r2SCAN+rVV10 gives trigonal TiWSeTe3 (P3m1) a formation energy from the elements of -0.47 eV per atom.
hybrid DFT (HSE06) predicts that trigonal K3ClI2 (P-3m1) has a calculated density of 2.764 g/cc, an avg. NN distance rNN of 3.403 Å, an a-axis length of 4.851 Å, a c of 11.99 Å and a ⟨dNN⟩ (K site, 6-fold coordination) of 3.444 Å.
HSE06+BSE predicts that orthorhombic RbNaTiO3 (Cmcm) has an electron–hole binding energy of the lowest direct excitonic state of 1.602 eV, a lowest optically allowed excitonic transition energy of 3.846 eV and a BSE refractive index at 589 nm of 1.930.
SCAN gives wurtsalt ZnZrN2 (P3m1) (+3% biaxial strain in the (0001) plane) an average volume per atom of 12.8 Å3/atom.
HISS gives zinc-blende ZnS (F-43m) a computed Eg of 3.92 eV. As measured, it has a band gap of 3.6 eV (sphalerite).
DFT (PBEsol) gives rhombohedral La2FeSn (R3m) (remark: not the ground state) a lowest zone-center optical phonon frequency (negative if imaginary) of 99.21 1/cm.
r2SCANh gives trigonal MgPbZnSe3 (P3m1) a computed Eg of 1.82 eV.
DFT (r2SCAN) gives tetragonal Ba4HfGe3O12 (P4/mmm) a CBM effective mass of 0.33 mₑ.
DFT (PBEsol) gives tetragonal BeZnTe2 (I-42d) (remark: without LO-TO splitting) an ω_max(Γ) of 478 1/cm.
r2SCAN+rVV10 predicts that tetragonal SrAg2Si2 (I4/mmm) (on the lattice of SrAg2Zn2) has a density of electronic states g(E) within roughly 0.2 eV on either side of the Fermi level of 0.334 states/eV per atom.
DFT (r2SCAN) predicts that In2Al3GaAs4P2 (Cm) has an average volume per atom of 23.8 Å3/atom.
hybrid DFT (HSE06) predicts that cubic ScAuZnAl (F-43m) has a single-crystal elastic constant C44 of 58.68 GPa, a ν (Hill average) of 0.346, a polycrystalline longitudinal sound velocity of 4.379 km s⁻¹, a transverse sound velocity vt of the polycrystalline aggregate of 2.125 km s⁻¹ and a Debye temperature ΘD from the average sound velocity of 276.2 K.
DFT (PBEsol) predicts that Cs2SICl3Br2 (Fmm2) has a ⟨ε∞⟩ of 4.548 and a mean long-wavelength refractive index of 2.132.
rVV10 predicts that triclinic ZnSbSe2S (P-1) has a formation energy from the elements of -0.18 eV per atom.
SevenNet-l3i5 (machine-learned potential) predicts that rhombohedral Mo2Si3C5 (R3m) (-1.5% uniaxial strain along [0001], other dimensions held) has a strain energy Es of 3.409 meV per atom and an applied uniaxial stress (σ > 0 for tension) of -6.526 GPa.
evGW0@r2SCAN gives orthorhombic HfZrSn2O8 (Immm) a computed Eg of 4.35 eV.
PBEsol+U predicts that delafossite LaCuO2 (R-3m) (+1.2% biaxial strain in the (0001) plane) has an average volume per atom of 17.9 Å3/atom. When unstrained LaCuO2 (R-3m) is measured, the volume is 18.10 Å³/atom (diffraction).
DFT (PBEsol) gives tetragonal ScZn2Sb (I4/mmm) (on the lattice of ScAu2Sb) a density of electronic states g(E) within roughly 0.2 eV on either side of the Fermi level of 0.688 states/eV per atom, a mean Fermi speed of 5.426 10⁵ m/s, a ħω_p (directional average) of 6.067 eV, a basal-plane Drude plasma energy ħω_p of 5.756 eV, an intraband plasma frequency ωp (E ∥ c) of 6.644 eV and a direction-averaged resistivity scaling figure of merit (ρ0λ) of 9.066 10⁻¹⁶ Ω m².
PET-MAD-S 1.6 (machine-learned potential) predicts that hexagonal BaZnGe (P63/mmc) has an average volume per atom of 27.4 Å3/atom. Experimentally, it has a volume of 27.68 Å³/atom (diffraction).
r2SCAN+rVV10 predicts that monoclinic Zn4TeS3 (Pm) has a mean distance between the Zn site and its first-shell neighbors of 2.728 Å.
DFT (PBEsol) predicts that LaIrCuZn (R3m) (on the lattice of SrIrCuZn) has a density of electronic states g(E) within roughly 0.2 eV on either side of the Fermi level of 0.512 states/eV per atom and a mean Fermi speed of 4.200 10⁵ m/s.
DFT (r2SCAN) gives LaN (P63/mmc) a calculated density of 6.901 g/cc, an avg. NN distance rNN of 2.642 Å, an a-axis length of 3.653 Å, a c of 6.366 Å and a smallest separation between any lanthanum atom and another atom of 2.642 Å. Measurements on LaN (Fm-3m) find a density of 6.813 g/cm³ (X-ray).
HISS predicts that wolframite-type MgMoO4 (P2/c) has a computed Eg^dir of 4.653 eV. When MgMoO4 (C2/m) is measured, the optical gap is 4.97 eV (the energy at which the edge's Urbach tails converge, from 100 to 500 K, by optical absorption, on a single crystal).
DFT (PBEsol) gives tetragonal KAuSe2 (P4/mbm) (remark: doubtful) a ⟨ε∞⟩ of 8.236 and a mean long-wavelength refractive index of 2.870.
PET-OMAD-S (machine-learned potential) gives trigonal Ti2Mo3WC3 (P3m1) (remark: without LO-TO splitting) an ω_max(Γ) of 671 1/cm.
DFT (r2SCAN) gives triclinic BeAg2SnTeSe3 (P1) a CBM effective mass of 0.12 mₑ.
DFT (r2SCAN) gives tetragonal MgCu2HfTe4 (I-42m) (-1% biaxial strain in the (001) plane) a lowest zone-center optical phonon frequency (negative if imaginary) of 45.10 1/cm.
rVV10 gives Sr4SbTe2Cl (I4/mmm) a reciprocal of the direction-averaged inverse hole effective mass of 0.427 mₑ.
DFT (r2SCAN) gives orthorhombic vanadium monohydride (VH) (Cccm) (remark: without LO-TO splitting) an ω_max(Γ) of 1617 1/cm.
r2SCAN+rVV10+SOC gives monoclinic ScGaBi2S6 (Pm) an average volume per atom of 24.6 Å3/atom.
PET-MAD-S 1.6 (machine-learned potential) gives tetragonal ZrNbRu (I4mm) (remark: without LO-TO splitting) an ω_max(Γ) of 256 1/cm.
DFT (r2SCAN) predicts that Ba3NiO4 (R-3c) (+2.4% uniaxial strain along [11-20]) has an a-axis length of 7.823 Å, a c of 16.57 Å, a calculated density of 5.971 g/cc, an avg. NN distance rNN of 2.271 Å, a d_min(Ni–first shell) of 1.817 Å and a longest Ni–neighbour distance in the first coordination sphere of 1.825 Å.